Calculations on the (010) surface of demicheleite-(I) (BiSI) [Pnma] (4.2 Å film) with HSE06@PBE yield a valence band maximum below the vacuum level of 6.91 eV. In the lab, BiSI (Pnma) shows an ionisation energy of 6.1 eV (approximate; BiOI contamination observed on sample surface).
With rev-vdW-DF2, we obtain for the Mo₃Ag₂ (100) surface [#12] (film 13.6 angstroms in thickness) a WF of 4.39 eV.
Calculations on Ba₂PtAuAs₂ [#187] with SevenNet-0 (machine-learned potential) (remark: without LO-TO splitting) yield a highest-frequency Γ mode without LO–TO splitting of 140 cm-1.
With PBEsol+D3(BJ), we obtain for Rb₃KSe₂Br₁₂ [#115] (remark: doubtful: it includes the strain energy of another functional's geometry) a formation enthalpy of -1.33 eV atom⁻¹.
Calculations on TiTaC₂ [#166] with GGA-PBE yield a DOS near EF (about ±0.4 eV) of 0.285 states/eV per atom.
With r²SCAN, we obtain for a sheet of Hf2ZrSe3Te3 a DOS near EF (about ±0.4 eV) of 0.159 states/eV per atom.
With GGA-PBE, we obtain for neutral antisite tellurium on the antimony sublattice (site 2 of 2) in a sheet of GeSb₂Te₄ (periodic cell with 28 atoms) (remark: doubtful) a WF of 5.08 eV.
With LDA, we obtain for TaRu₂Al [#123] a DOS near EF (about ±0.2 eV) of 0.250 states/eV per atom and a Fermi velocity averaged over the Fermi surface of 4.477 10⁵ m/s.
With GGA-PBE, we obtain for a sheet of HfTeS2 a lattice parameter along the a axis of 3.762 Å, a b of 5.111 Å and an out-of-plane distance between the outermost atoms of 6.676 Å.
With rev-vdW-DF2, we obtain for GeSb₂SeTe₃ [#160] (remark: without LO-TO splitting) a highest-frequency Γ mode without LO–TO splitting of 172 cm-1.
Calculations on the SnGe₂O₆ (001) surface [#15] (film 7.9 angstroms in thickness) with HSE06@PBE yield a valence band maximum below the vacuum level of 8.54 eV.
Calculations on the Si₅C₃ (010) surface [#8] (film 4.8 angstroms in thickness) with GGA-PBEsol yield a surface energy of 1.28 J/m².
Calculations on the PbSiGe₂ (112̄0) surface [#156] (film 10.6 angstroms in thickness) with r²SCAN+SOC (remark: doubtful: it includes the strain energy of another functional's geometry) yield a surface energy of 0.75 J/m².
Calculations on the BaMgC₂O₆ (112̄0) surface [#166] (film 10.1 angstroms in thickness) with r²SCAN yield a mean nearest-neighbor separation of 1.499 Å, a slab thickness d between the centres of the outermost atoms of 9.519 Å and a minimum distance between any two atoms of 1.257 Å.
Calculations on the (001) surface of NbWTi2O8 [Immm] (10.2 Å film) with r²SCAN yield a mean nearest-neighbor separation of 1.920 Å, a slab thickness d between the centres of the outermost atoms of 9.438 Å and a minimum distance between any two atoms of 1.834 Å.
With r²SCAN+rVV10, we obtain for the Co₃Ni₂Si₁₀ (100) surface [#12] (film 10.9 angstroms in thickness) (remark: doubtful: it includes the strain energy of another functional's geometry) a surface energy of 2.33 J/m².
With LDA, we obtain for gallium at the lead position in PbTiO₃ [#6] (1 in every 6 substituted) (remark: doubtful: it includes the strain energy of another functional's geometry) a substitution energy E_sub of 0.89 eV.
With BLYP, we obtain for Ga-I a DOS near EF (about ±0.2 eV) of 0.205 states/eV per atom and a Fermi velocity averaged over the Fermi surface of 7.810 10⁵ m/s.
Calculations on the TiCoNiAl (110) surface [#99] (film 6.3 angstroms in thickness) with GGA-PBE yield a surface energy of 1.60 J/m².
Calculations on a sheet of BiSbSe2Te with r²SCAN (remark: doubtful) yield an EA of 4.29 eV.
With GGA-PBEsol, we obtain for the Hg₂AsI (112̄0) surface [#160] (film 4.5 angstroms in thickness) a mean nearest-neighbor separation of 2.602 Å, a slab thickness d between the centres of the outermost atoms of 3.212 Å and a minimum distance between any two atoms of 2.521 Å.
Calculations on Li₅ReO₆ [#12] with GGA-PBEsol yield an electron effective mass of 1.52 mₑ.
Calculations on a sheet of 2H-MoTe2 [P63/mmc] (2 layers) with rev-vdW-DF2 yield an EA of 4.08 eV. Experimentally, MoTe2 (P63/mmc) has an electron affinity of 4.14 eV (film, 5.6 nm, UPS valence edge combined with the Tauc gap).
With HSEsol, we obtain for the (100) surface plane of rutile (TiO₂) (film 13.8 angstroms in thickness) an EA of 5.00 eV. Experiment gives TiO2 (rutile, P42/mnm) an electron affinity of 4 eV.